NH4ScF4 (Pnma): calculated and measured properties

Volume: calculated: r2SCAN+rVV10 10.36 Å³/atom | expt.: 10.73 Å³/atom (93 K, diffraction)